First-principles data

Within r2SCAN, PbGeSeO6 in P312 is found to have a formation energy of -1.24 eV per atom. MoS2 in R-3m was studied in HSE06+D3(BJ), where its formation energy equals -0.74 eV per atom. Experiment gives MoS2 (P63/mmc) a formation enthalpy of -276 kJ/mol.